Task: estimate the DFT (r2SCAN) result for the point defect Zr_Y in elpasolite Rb2NaYF6 (Fm-3m, cubic) (1/4 substitution).
Answer: unit-cell parameter a 8.794 Å and average of the 6 shortest interatomic distances from the doping site 2.121 Å

Task: estimate the DFT-PBEsol result for the neutral point defect V_Hg in Cd2HgS3 (I-4m2, tetragonal) (referenced to the elemental phases, 30 atoms per supercell, biaxial ε_∥ = +1% in (001)).
Answer: defect formation energy 2.91 eV

Task: estimate the PBE+D3(BJ) result for a sheet of NbWSe4 (Cm) (1 layer).
Answer: cleavage energy E_cl 0.63 J m⁻²

Q: What does PBE+D3(BJ) give for Ge2N2O (Cmc2_1, orthorhombic) (remark: doubtful: it includes the strain energy of another functional's geometry)?
A: The ΔH_f is -0.54 eV/atom.

Q: What does r2SCAN+D3(BJ) give for the point defect Cl_Se (site 1 of 2) in Sn3S2Se4 (P-3m1, trigonal) (1/16 substitution)?
A: The unit-cell parameter a is 3.775 Å, the unit cell dimension c is 18.44 Å, the average of the 3 shortest interatomic distances from the doping site is 2.775 Å and the volume change per atom is 0.064 %.

Task: estimate the DFT-PBE result for a slab cut parallel to the (11-20) plane of Rh (approximately 8 Å thick, with Pd on the outermost Rh sites).
Answer: ⟨d_NN⟩ 2.674 Å, height difference Δz between the highest and lowest atoms 6.762 Å and substituent–host NN distance in the slab 2.688 Å

Task: estimate the DFT (LDA) result for the point defect I_Se in Na3AsSe3 (P2_13, cubic) (1/12 substitution) (remark: doubtful: it includes the strain energy of another functional's geometry).
Answer: ΔE_sub -0.24 eV

Task: estimate the DFT-PBEsol result for the (001) surface of ScBN2 (C2/m) (4.9 Å film).
Answer: calculated band gap E_g 0.00 eV

Q: What does revPBE give for Ti4C3N (R-3m, rhombohedral)?
A: The density of states within about 0.4 eV of the Fermi energy is 0.214 states/eV per atom.

Q: What does DFT-PBE give for a neutral Al-on-Pt antisite in B20 PtAl (P213) (32-atom cell, Pt-rich)?
A: The defect formation energy is 3.97 eV.

Q: What does DFT-PBEsol give for IrCo6 (R-3, rhombohedral)?
A: The average volume per atom is 10.9 Å3/atom.

Task: estimate the PBE+U result for N substituting for O (next to 2 Hf and 1 Ti) in Hf2ZrTiO8 (P-4m2) (1 in 16).
Answer: total spin magnetic moment of the cell 0.999 Bohr magnetons and maximum local spin moment 0.466 Bohr magnetons

Task: estimate the rev-vdW-DF2 result for the point defect As_Te (site 4 of 5) in W2Mo2Se3Te5 (P3m1, trigonal) (As doping level: 6.67%) (remark: doubtful).
Answer: total spin magnetic moment of the cell 0.100 Bohr magnetons and maximum local spin moment 0.017 Bohr magnetons

Task: estimate the DFT-PBE result for an ordered Hf0.5Ti0.5N(110) slab (P4/mmm, tetragonal) (thickness t = 4.4 Å).
Answer: surface formation energy 1.43 J m⁻²

Q: What does DFT-PBEsol give for InGa3AlP2As3 (Cm)?
A: The reciprocal of the direction-averaged inverse hole effective mass is 0.146 m_0 and the excess enthalpy over a mechanical mixture of Cm In4AlP2As3 and Cm Ga4AlP2As3 is 5.899 meV/atom.

Q: What does DFT-PBE give for the (11-20) surface of GeSiCSn (R3m) (7.5 Å film)?
A: The ⟨d_NN⟩ is 2.061 Å, the slab thickness d between the centres of the outermost atoms is 6.796 Å and the shortest interatomic distance d_min is 1.791 Å.

Task: estimate the PET-OMat-S (machine-learned potential) result for the neutral point defect V_Ta in ScTaC2 (R-3m, rhombohedral) (28-atom supercell, referenced to the pure elements).
Answer: defect formation energy 9.00 eV

Q: What does DFT-PBE give for a body-centered cubic Mo(111) slab (thickness t = 8.2 Å)?
A: The density of states within about 0.2 eV of the Fermi energy is 0.762 states/eV per atom.

Task: estimate the DFT-PBE result for the point defect Ge_Al in ordered Ga0.5Al0.5P (R3m, rhombohedral) (1/7 substitution).
Answer: ΔE_sub 2.12 eV

Task: estimate the DFT-PBE result for a SrCaTi2O6(100) slab (I-42m, tetragonal) (thickness t = 10.9 Å).
Answer: VBM depth below vacuum 6.19 eV

Task: estimate the MACE-MPA-0+D3(BJ) (machine-learned potential) result for a two-dimensional crystal of BiSbTe3 (R3m, rhombohedral) (1 monolayer).
Answer: cleavage energy E_cl 0.51 J m⁻²

Task: estimate the DFT-PBE result for a ScNbGa2Sb2(010) slab (Amm2, orthorhombic) (thickness t = 3.9 Å) (remark: doubtful: it includes the strain energy of another functional's geometry).
Answer: surface formation energy 0.98 J m⁻²

Task: estimate the DFT (LDA) result for the neutral point defect V_As in InAlAsSb (P3m1, trigonal) (36-atom supercell, referenced to the pure elements) (remark: doubtful).
Answer: defect formation energy 2.06 eV

Task: estimate the PET-OMat-S (machine-learned potential) result for WSiC2 (R3m, rhombohedral).
Answer: bulk modulus B_0 216 GPa

Q: What does HSEsol give for a two-dimensional crystal of WS2?
A: The conduction band minimum below the vacuum level is 3.65 eV.

Q: What does DFT (LDA) give for a slab cut parallel to the (110) plane of InAs (thickness t ≈ 11 Å)?
A: The conduction band minimum below the vacuum level is 4.51 eV.

Q: What does DFT (LDA) give for a two-dimensional crystal of Zr2SnPtS8 (C2/m, monoclinic) (1 monolayer)?
A: The electron effective mass m* is 0.40 m_0.

Task: estimate the DFT-PBE result for a Ta2O5(110) slab (Cmmm, orthorhombic) (thickness t = 7.4 Å).
Answer: calculated lowest direct band-gap energy E_dir 3.070 eV
Experimentally, bulk Ta2O5 (Amm2) has a band gap of 4.0 eV (powder, diffuse reflectance).

Q: What does DFT-PBEsol give for a L12 Mg3Sn(111) slab (thickness t = 12.8 Å)?
A: The vacuum work function is 3.65 eV.

Q: What does SevenNet-l3i5 (machine-learned potential) give for an Al6C3SeS2(10-10) slab (P31m, trigonal) (thickness t = 15.5 Å)?
A: The surface formation energy is 0.87 J m⁻².

Q: What does DFT-PBEsol give for the (110) surface of BN (F-43m) (6.4 Å film)?
A: The surface formation energy is 3.19 J m⁻².

Q: What does DFT (r2SCAN) give for spinel CuCrTiS4 (Imma, orthorhombic)?
A: The total magnetic moment per atom is 0.43 Bohr magnetons per atom.